Calculated properties

Calculations on Ce2ZrO6 [C2/c] with HSE06 yield a calculated smallest valence-to-conduction band separation at the same k-point of 3.60 eV.
With HSE06, we obtain for Ir₈Sc₇Cu₁₅O₃₀ [C2/m] a calculated smallest valence-to-conduction band separation at the same k-point of 2.81 eV, a calculated fundamental gap including spin–orbit effects of 2.76 eV, a theoretical density of 7.41 g/cc and an energy above the convex hull of competing phases of 47 meV atom⁻¹.
When Nb2FeO6 (columbite, Pbcn) is measured, the band gap is 2.08 eV (Fe2+ to Nb5+ charge transfer). Calculations on Nb₂FeO₆ [P4₂/mnm] with r2SCAN+U yield a calculated smallest valence-to-conduction band separation at the same k-point of 1.40 eV.
Calculations on K2CdGeSe4 [I-42m] with HSE06 yield a calculated smallest valence-to-conduction band separation at the same k-point of 2.82 eV and a calculated fundamental gap including spin–orbit effects of 2.54 eV.
Calculations on Pb₃Sr₂O₈ [C2/m] with HSE06 yield a calculated smallest valence-to-conduction band separation at the same k-point of 2.65 eV.
Calculations on TiNiBi₄PbBaSi₁₂O₃₆ [P312] with HSE06 yield a calculated smallest valence-to-conduction band separation at the same k-point of 2.74 eV.
Calculations on BeHgF₄ [I4₁/amd] with HSE06 yield a calculated smallest valence-to-conduction band separation at the same k-point of 5.19 eV and a calculated fundamental gap including spin–orbit effects of 4.93 eV.
Measurements on BaO (NaCl type, Fm-3m) find a smallest direct gap of 3.98 eV (single crystal, 2 K, direct gap at X point). With HSE06, we obtain for BaO [P63/mmc] a calculated smallest valence-to-conduction band separation at the same k-point of 3.74 eV.
Calculations on Au₂ZnSiSe₄ [I4̄] with HSE06 yield a calculated smallest valence-to-conduction band separation at the same k-point of 0.84 eV and a calculated fundamental gap including spin–orbit effects of 0.78 eV.
Calculations on GaZnCuSrS₄ [P3₁] with HSE06 yield a calculated smallest valence-to-conduction band separation at the same k-point of 2.76 eV.
Calculations on SnZnCs₂Se₄ [P2/c] with HSE06 yield a calculated smallest valence-to-conduction band separation at the same k-point of 2.84 eV.
With HSE06, we obtain for RaSi₅PN₉ [Cm] a calculated smallest valence-to-conduction band separation at the same k-point of 5.57 eV and a calculated fundamental gap including spin–orbit effects of 5.32 eV.
With HSE06, we obtain for NbCsBAsO₆ [Pna2₁] a calculated smallest valence-to-conduction band separation at the same k-point of 4.28 eV and a calculated fundamental gap including spin–orbit effects of 4.27 eV.
With HSE06, we obtain for Cu3TaSe2S2 [Pmn21] a calculated smallest valence-to-conduction band separation at the same k-point of 1.68 eV.
With HSE06, we obtain for Al₃K₃Sb₄ [Pnna] a calculated smallest valence-to-conduction band separation at the same k-point of 1.49 eV and a calculated fundamental gap including spin–orbit effects of 1.33 eV.
Calculations on LuF3 [P-3c1] with HSE06 yield a calculated smallest valence-to-conduction band separation at the same k-point of 10.11 eV.
With HSE06, we obtain for H₂SiCO [I2₁2₁2₁] a calculated smallest valence-to-conduction band separation at the same k-point of 6.88 eV.
With HSE06, we obtain for RaCdSiTe4 [Ama2] a calculated smallest valence-to-conduction band separation at the same k-point of 1.79 eV and a calculated fundamental gap including spin–orbit effects of 1.37 eV.
With HSE06, we obtain for Be₁₆Zn₄Se₁₉ [I4̄] a calculated smallest valence-to-conduction band separation at the same k-point of 3.35 eV and a calculated fundamental gap including spin–orbit effects of 3.06 eV.
Calculations on ScBiO₄ [Cmmm] with HSE06 yield a calculated smallest valence-to-conduction band separation at the same k-point of 1.75 eV.
With HSE06, we obtain for RhAg₃F₆ [C2/m] a calculated smallest valence-to-conduction band separation at the same k-point of 2.68 eV.
Calculations on Al₂ZnBeAs₂Te₂ [P4̄2₁m] with HSE06 yield a calculated smallest valence-to-conduction band separation at the same k-point of 2.39 eV and a calculated fundamental gap including spin–orbit effects of 2.19 eV.
With HSE06, we obtain for TaCsTeO₆ [Imma] a calculated smallest valence-to-conduction band separation at the same k-point of 4.63 eV, a theoretical density of 6.52 g/cc and an energy above the convex hull of competing phases of -89 meV atom⁻¹.
Experiment gives IrSr2O4 (layered perovskite, K2NiF4-derived, I41/acd) a smallest direct gap of 0.43 eV (single crystal, 10 K, spectroscopic ellipsometry). Calculations on IrSr₂O₄ [P6̄2m] with HSE06 yield a calculated smallest valence-to-conduction band separation at the same k-point of 1.45 eV.
Calculations on CdCuLiGeS₄ [I4̄] with HSEsol yield a calculated smallest valence-to-conduction band separation at the same k-point of 2.56 eV, a calculated fundamental gap including spin–orbit effects of 2.55 eV, a theoretical density of 3.94 g/cc and an energy above the convex hull of competing phases of 5 meV atom⁻¹.
As measured, TiO2 (C2/m) has a density of 3.73 g/cm³ (TiO2(B), monoclinic). As measured, TiO2 (anatase, I41/amd) has a smallest direct gap of 3.5 eV. With HSE06, we obtain for TiO2(B) [C2/m] a calculated smallest valence-to-conduction band separation at the same k-point of 4.65 eV, a theoretical density of 3.75 g/cc and an energy above the convex hull of competing phases of -159 meV atom⁻¹.
With HSE06, we obtain for V₃CuO₉ [P6̄c2] a calculated smallest valence-to-conduction band separation at the same k-point of 2.25 eV.
With HSE06, we obtain for Sc₂SrO₄ [Cmcm] a calculated smallest valence-to-conduction band separation at the same k-point of 4.58 eV.
With HSE06, we obtain for spinel CdAl2O4 [Fd-3m] a calculated smallest valence-to-conduction band separation at the same k-point of 4.50 eV, a theoretical density of 5.22 g/cc and an energy above the convex hull of competing phases of 10 meV atom⁻¹.
With HSE06, we obtain for PbBaS₂ [Amm2] a calculated smallest valence-to-conduction band separation at the same k-point of 2.81 eV.
Calculations on TbIrSe3 [Pnma] with HSE06 (remark: 4f levels left out) yield a calculated smallest valence-to-conduction band separation at the same k-point of 1.28 eV and a calculated fundamental gap including spin–orbit effects of 1.23 eV.
With r2SCAN+rVV10, we obtain for CdTl₂Te₄ [I4̄] a calculated smallest valence-to-conduction band separation at the same k-point of 0.39 eV.